DFT results

With hybrid DFT (HSE06), we obtain for Sr11HgZn24O36 (P2/m) an atomic volume of 12 Å3/atom. With r²SCAN+rVV10, we obtain for SnIr2Te2S (Pc) an atomic volume of 20 Å3/atom. With DFT (r2SCAN), we obtain for 4H-Si (P6_3/mmc) an atomic volume of 20 Å3/atom. Measurements on Si (Fd-3m) find a volume of 20.02 Å³/atom (300 K, diffraction). Calculations on CaNb2Se4 (Pbcm) with DFT (r2SCAN) yield an atomic volume of 23 Å3/atom.